Crystal, Space group, Method, Remark, Result, measured
MnGa3, "P42/mnm, No. 136", DFT (r2SCAN), -, largest atomic moment 2.08 μB; magnetisation 0.00 T; size of the spin polarisation at Fermi level 0.00 %; lead of parallel spins over the best other order -39 meV per magnetic atom, -
La2CuSi, "Amm2, No. 38", DFT (r2SCAN), -, largest atomic moment 0.17 μB; magnetisation 0.10 T; size of the spin polarisation at Fermi level 31 %; lead of parallel spins over the best other order 10 meV per magnetic atom, -
Ba5Bi3O, "I4/mcm, No. 140", DFT (r2SCAN), -, largest atomic moment 0.22 μB; magnetisation 0.00 T; lead of parallel spins over the best other order -6 meV per magnetic atom, -
Ca5Si2Bi, "I4/mcm, No. 140", DFT (r2SCAN), the magnetic order is undecided, largest atomic moment 0.05 μB; magnetisation 0.05 T; size of the spin polarisation at Fermi level 23 %, -
FeGa2Se4, P-3m1, r2SCAN+rVV10, the magnetic order is undecided, largest atomic moment 3.40 μB; magnetisation 0.00 T, -
Cu3In3O8, P21/c, r2SCAN+rVV10, -, largest atomic moment 0.55 μB; magnetisation 0.00 T; lead of parallel spins over the best other order -33 meV per magnetic atom, -
HfNbFe4, "F-43m, No. 216", DFT (r2SCAN), -, largest atomic moment 2.45 μB; magnetisation 1.04 T; size of the spin polarisation at Fermi level 15 %; lead of parallel spins over the best other order 82 meV per magnetic atom, -
SrW2O6, Pnma, hybrid DFT (HSE06), -, largest atomic moment 0.23 μB; magnetisation 0.10 T, -
Sc2BiO, P4/nmm, DFT (r2SCAN), -, largest atomic moment 0.65 μB; magnetisation 0.14 T; size of the spin polarisation at Fermi level 82 %; lead of parallel spins over the best other order 7 meV per magnetic atom, -
ZrV3O9, "C2/c, No. 15", DFT (r2SCAN), the magnetic order is undecided, largest atomic moment 0.33 μB; magnetisation 0.05 T; lead of parallel spins over the best other order 1 meV per magnetic atom, -
Ce5V2O12, "C2/m, No. 12", r2SCAN+U, -, largest atomic moment 1.40 μB; magnetisation 0.27 T; size of the spin polarisation at Fermi level 100 %; lead of parallel spins over the best other order 8 meV per magnetic atom, -
Ba4Mn3O10, Cmce, r2SCAN+U, -, largest atomic moment 2.55 μB; magnetisation 0.00 T; lead of parallel spins over the best other order -20 meV per magnetic atom, "ordered moment 2.23 μB (orthorhombic, zigzag chains of face-sharing trimers, powder, for Mn, neutron diffraction)"
CoMnTe, F-43m, DFT (r2SCAN), -, largest atomic moment 3.75 μB; magnetisation 0.93 T; size of the spin polarisation at Fermi level 100 %; lead of parallel spins over the best other order 34 meV per magnetic atom, -
Ca3Mo2O7, "Cmc21, No. 36", DFT (r2SCAN), -, largest atomic moment 0.87 μB; magnetisation 0.00 T; lead of parallel spins over the best other order -117 meV per magnetic atom, -
Ir3S8, "R-3, No. 148", DFT (r2SCAN), -, largest atomic moment 0.22 μB; magnetisation 0.00 T; lead of parallel spins over the best other order -17 meV per magnetic atom, -
Ti3P, "P42/n, No. 86", DFT (r2SCAN), -, largest atomic moment 0.34 μB; magnetisation 0.00 T; size of the spin polarisation at Fermi level 0.00 %; lead of parallel spins over the best other order -5 meV per magnetic atom, -